Calculated properties

rhombohedral Ag3 Fe3 O4 in R-3m (constrained to the Ag3Au3O4 lattice) was studied in DFT (r2SCAN), where its density of states within about 0.2 eV of the Fermi energy equals 0.272 states/eV per atom, its spin polarization around the Fermi energy equals -99.95 % and its maximum atom-resolved spin moment equals 3.166 μB.

Within rev-vdW-DF2, WVSiGe3 in Cm is found to have a density of states within about 0.2 eV of the Fermi energy of 0.376 states/eV per atom.

hexagonal B6 Ta2 Ti1 in P6/mmm was studied in LDA (VWN), where its density of states within about 0.2 eV of the Fermi energy equals 0.253 states/eV per atom.

Within DFT (r2SCAN), rhombohedral Cd2 Fe3 Si1 in R-3m (+1.6% (0001) biaxial strain) is found to have a density of states within about 0.2 eV of the Fermi energy of 0.484 states/eV per atom, a spin polarization around the Fermi energy of -39.58 %, a maximum atom-resolved spin moment of 2.688 μB and a ⟨σ∥⟩ (tension positive) of 3.308 GPa.

trigonal N1 V6 in P-31m (constrained to the Mn6N lattice) was studied in hybrid DFT (HSE06), where its density of states within about 0.2 eV of the Fermi energy equals 0.851 states/eV per atom.

trigonal As1 Ga4 Sb3 in P3m1 was studied in MS2, where its density of states within about 0.2 eV of the Fermi energy equals 0.029 states/eV per atom.

tetragonal Ga2 Ir2 Sc1 in I4/mmm was studied in hybrid DFT (HSE06), where its density of states within about 0.2 eV of the Fermi energy equals 0.354 states/eV per atom, its polycrystalline shear modulus in the Voigt-Reuss-Hill approximation equals 41.21 GPa, its Young's modulus E in the Hill approximation equals 113.7 GPa, its elastic stiffness constant C11 equals 221.9 GPa, its elastic stiffness constant C12 equals 131.3 GPa and its elastic stiffness constant C13 equals 117.8 GPa.

Within optB86b-vdW, tetragonal Ge1 La1 Nb1 in P4/nmm is found to have a density of states within about 0.2 eV of the Fermi energy of 0.831 states/eV per atom.

Within hybrid DFT (HSE06), hexagonal Ga3 Pd2 Sc3 Si1 in P-62m (constrained to the Sc3Pd2Al3Si lattice) (remark: doubtful) is found to have a density of states within about 0.2 eV of the Fermi energy of 0.220 states/eV per atom.

orthorhombic In2 Rh1 Y1 in Cmcm ((100) in-plane biaxial strain of +1.6%, no out-of-plane cell relaxation) was studied in hybrid DFT (HSE06), where its density of states within about 0.2 eV of the Fermi energy equals 0.467 states/eV per atom, its energy difference ΔE with respect to the unstrained lattice equals 6.464 meV per atom and its ⟨σ∥⟩ (tension positive) equals 2.893 GPa.

Within DFT (LDA), tetragonal titanium digermanide in I4/mmm (constrained to the MoGe2 lattice) is found to have a density of states within about 0.2 eV of the Fermi energy of 0.854 states/eV per atom and an avg. Fermi velocity vF of 4.328 10⁵ m/s.

TaNiSi in P-6m2 was studied in DFT (r2SCAN), where its density of states within about 0.2 eV of the Fermi energy equals 0.448 states/eV per atom and its avg. Fermi velocity vF equals 2.872 10⁵ m/s.

Within r2SCAN+D3(BJ), rhombohedral Mo1 S4 Ti1 in R3m (-1.6% uniaxial strain parallel to [1-100]) is found to have a density of states within about 0.2 eV of the Fermi energy of 0.249 states/eV per atom, an energy difference ΔE with respect to the unstrained lattice of 2.538 meV per atom and a σ_uniaxial (tensile > 0) of -2.836 GPa.

triclinic Mg2 O3 S3 Sc1 W1 in P1 was studied in OFR2 (remark: doubtful: a missing or small moment may come from starting with too little spin, or none), where its density of states within about 0.2 eV of the Fermi energy equals 0.330 states/eV per atom.

rhombohedral Al1 N1 Zr2 in R-3m was studied in DFT (r2SCAN), where its density of states within about 0.2 eV of the Fermi energy equals 0.356 states/eV per atom, its avg. Fermi velocity vF equals 4.994 10⁵ m/s, its polycrystalline shear modulus in the Voigt-Reuss-Hill approximation equals 85.12 GPa, its Young's modulus E in the Hill approximation equals 213.5 GPa, its elastic stiffness constant C11 equals 284.3 GPa and its elastic stiffness constant C12 equals 64.50 GPa.

Within OFR2, monoclinic S2 Se2 Sn1 Zr1 in Pm (under 6 GPa) is found to have a density of states within about 0.2 eV of the Fermi energy of 0.129 states/eV per atom.

Within TM, tetragonal Hf1 In1 N1 Y2 in P4/mmm is found to have a density of states within about 0.2 eV of the Fermi energy of 0.701 states/eV per atom.

Within rVV10, 2H-vanadium disulfide in P6_3/mmc is found to have a density of states within about 0.2 eV of the Fermi energy of 0.410 states/eV per atom, a spin polarization around the Fermi energy of -53.63 % and a maximum atom-resolved spin moment of 0.790 μB.

Within rMS-RPBEl, Hf2Cd in I4/mmm (on the lattice of Hf2Sb) is found to have a density of states within about 0.2 eV of the Fermi energy of 0.961 states/eV per atom and an avg. Fermi velocity vF of 3.765 10⁵ m/s.

rhombohedral F6 Ir1 Pb1 in R-3 was studied in DFT (LDA), where its density of states within about 0.2 eV of the Fermi energy equals 0.906 states/eV per atom, its spin polarization around the Fermi energy equals -84.85 % and its maximum atom-resolved spin moment equals 0.686 μB.

In the lab, Mn1 Na1 Sb1 (P4/nmm) shows an ordered moment of 4.08 μB (powder, for Mn, 24 K, neutron diffraction). tetragonal Mn1 Na1 Sb1 in P4/nmm was studied in DFT-PBEsol (remark: not the ground state), where its density of states within about 0.2 eV of the Fermi energy equals 0.654 states/eV per atom, its spin polarization around the Fermi energy equals -29.68 % and its maximum atom-resolved spin moment equals 3.872 μB.

monoclinic Hg5 S2 Se1 Te2 in C2/m was studied in HISS, where its density of states within about 0.2 eV of the Fermi energy equals 0.194 states/eV per atom.

hexagonal Cu3 Sn1 in P6_3/mmc ((0001) in-plane biaxial strain of +2%, no out-of-plane cell relaxation) was studied in hybrid DFT (HSE06), where its density of states within about 0.2 eV of the Fermi energy equals 0.212 states/eV per atom, its energy difference ΔE with respect to the unstrained lattice equals 8.197 meV per atom and its ⟨σ∥⟩ (tension positive) equals 4.308 GPa.

Within MS1, orthorhombic Cr3 Fe1 W2 in Amm2 is found to have a density of states within about 0.2 eV of the Fermi energy of 0.736 states/eV per atom, a spin polarization around the Fermi energy of 19.30 % and a maximum atom-resolved spin moment of 1.788 μB.

hexagonal B2 Ba1 Pt3 in P6/mmm was studied in DFT-PBEsol, where its density of states within about 0.2 eV of the Fermi energy equals 0.404 states/eV per atom, its polycrystalline shear modulus in the Voigt-Reuss-Hill approximation equals 72.03 GPa, its Young's modulus E in the Hill approximation equals 191.9 GPa, its elastic stiffness constant C11 equals 270.6 GPa, its elastic stiffness constant C12 equals 138.2 GPa and its elastic stiffness constant C13 equals 153.2 GPa.

monoclinic Hg3 K6 O1 in C2/m was studied in optPBE-vdW, where its density of states within about 0.2 eV of the Fermi energy equals 0.575 states/eV per atom.

tetragonal Au1 Pd1 Zn1 in I4mm (+2.25% (001) biaxial strain) was studied in HSE12s, where its density of states within about 0.2 eV of the Fermi energy equals 0.282 states/eV per atom, its avg. Fermi velocity vF equals 10.38 10⁵ m/s, its energy difference ΔE with respect to the unstrained lattice equals 3.864 meV per atom and its ⟨σ∥⟩ (tension positive) equals 1.700 GPa.

Within DFT (LDA), orthorhombic As2 Ga1 In3 N2 in Amm2 is found to have a density of states within about 0.2 eV of the Fermi energy of 0.187 states/eV per atom.

monoclinic Cu3 Pt1 in C2/m (constrained to the PtAu3 lattice) was studied in r2SCAN+SOC, where its density of states within about 0.2 eV of the Fermi energy equals 0.453 states/eV per atom and its avg. Fermi velocity vF equals 5.554 10⁵ m/s.

Within DFT (r2SCAN), CsZn4BiAs2 in P4/mmm (-2% uniaxial strain along [001]) is found to have a density of states within about 0.2 eV of the Fermi energy of 0.066 states/eV per atom, an energy difference ΔE with respect to the unstrained lattice of 1.352 meV per atom and a σ_uniaxial (tensile > 0) of -0.856 GPa.

monoclinic Ni3 Ti2 in C2/m was studied in DFT (r2SCAN), where its density of states within about 0.2 eV of the Fermi energy equals 0.859 states/eV per atom, its Drude plasma energy ħω_p averaged over directions equals 3.056 eV and its mean ρ0 × λ over crystal directions equals 13.07 10⁻¹⁶ Ω m².

hexagonal silver fluoride in P6_3/mmc was studied in DFT (LDA) (remark: doubtful: it relaxed to a cell whose proportions differ from the given one's by over 8%), where its density of states within about 0.2 eV of the Fermi energy equals 0.293 states/eV per atom and its avg. Fermi velocity vF equals 1.488 10⁵ m/s.